Calculated properties

Formula  Space group  System  Functional  Remark  Result  experimental value
trigonal MoTiS2Te2  P3m1  -  TM  -  computed band gap 0.00 eV  -
KLaSeTe  R3m  -  r²SCAN  without LO-TO splitting  highest zone-center phonon 159 cm-1  -
ZrW2B2  I4/mmm  -  TM  -  computed band gap 0.00 eV  -
rhombohedral Ir3Ti  R-3m  -  PBEsol  -  volume 14.1 Å³/atom  Ir3Ti (Pm-3m): volume = 14.36 Å³/atom (diffraction)
cubic InPd2Mn  Fm-3m  -  r²SCAN  without LO-TO splitting  highest zone-center phonon 183 cm-1  -
rhombohedral AlIn3ScN5  R3m  -  PBEsol  -  hole mass (harmonic mean over directions) 0.487 m_e; shear modulus (Hill average) 54.00 GPa; Young's modulus (Hill average) 144.4 GPa; elastic constant C11 234.6 GPa; elastic constant C12 106.1 GPa  -
trigonal WAlLuO6  P312  on the lattice of LaAlWO6  mBEEF  -  computed smallest direct gap 3.454 eV  -
orthorhombic Sn2Pb2SSe3  Pmm2  +1.5% uniaxial strain along [010]  PBEsol  -  lowest optical phonon at the zone centre (negative if imaginary) -98.69 cm⁻¹  -
K2SrSnS4  I-42m  -3% biaxial strain in the (001) plane  r²SCAN  -  lowest optical phonon at the zone centre (negative if imaginary) 72.55 cm⁻¹; mean electronic relative permittivity 4.381; long-wavelength refractive index (mean over directions) 2.093; birefringence (extraordinary less ordinary index) 0.074  -
cubic Co3ScC  Pm-3m  -  r²SCAN  -  bulk modulus 231 GPa  -
monoclinic Ba4P2ClBr  P2/m  -  rev-vdW-DF2  -  computed smallest direct gap 1.155 eV  -
tetragonal TiHfN2S  I4mm  -0.5% biaxial strain in the (001) plane  LC-ωPBE+SOC  -  computed smallest direct gap 6.518 eV; energy relative to the unstrained cell 0.696 meV/atom; mean in-plane stress, positive in tension -1.247 GPa  -